Calculated properties

According to HSE06@PBE, the Cd2S2SeZn(010) surface in Cm (slab thickness = 8.0 Å) has a calculated smallest direct gap of 2.788 eV.
At the GGA-PBEsol level, a neutral W-on-Hf antisite in HfWO5 in Pmc21 (28-atom cell, from the pure elements) shows a formation energy of 5.09 eV.
At the GGA-PBE level, the (110) surface of Ti2CN in P4/mmm (4.3 Å film) shows a work function of 3.14 eV.
According to PW91, the CsCl-type CuY(110) surface (slab thickness = 14.5 Å) has a density of states within about 0.2 eV of the Fermi level of 0.743 states/eV per atom.
Experiment gives H2NiO2 (P-3m1) a band gap of 3.5 eV (powder, UV-Vis diffuse reflectance edge). At the HSE03 level, H2NiO2 in P-3m1 shows a calculated band gap of 4.48 eV.
At the r²SCAN level, the CdIr4(10-11) surface in R-3m (slab thickness = 9.5 Å) shows a mean distance to the nearest neighbour of 2.651 Å, a distance between the film's outermost nuclei of 8.671 Å and a shortest distance between two atoms of 2.590 Å.
According to LAK, the (001) surface of KSbS2 in C2/c (14.6 Å film) has an electron affinity of 3.20 eV.
In the lab, HgTe (F-43m) shows an electron affinity of 5.5 eV. At the HSE level, the cubic HgTe(110) surface in F-43m (slab thickness = 13.8 Å) shows an electron affinity of 4.35 eV.
According to r²SCAN+D3(BJ), I on a lattice site (I(Te)) in Te-I (1 out of 27) (remark: doubtful: it includes the strain energy of another functional's geometry) has a substitution energy of 0.20 eV.
According to HSE, substitutional Ga on the Si site (Ga(Si)) (site 1 of 5) in C6Si5Sn in P3m1 (1 out of 15) has a calculated widest gap near the Fermi level of 1.725 eV and a calculated gap between filled and empty levels of 0.000 eV.
At the r²SCAN level, Cd2SeTe2Zn in Imm2 shows a calculated smallest direct gap of 1.054 eV.
At the GGA-PBE level, Ag3Cu3Sn2 in Pmm2 shows a lattice constant a of 4.561 Å, a lattice constant b of 5.930 Å and a lattice constant c of 5.075 Å.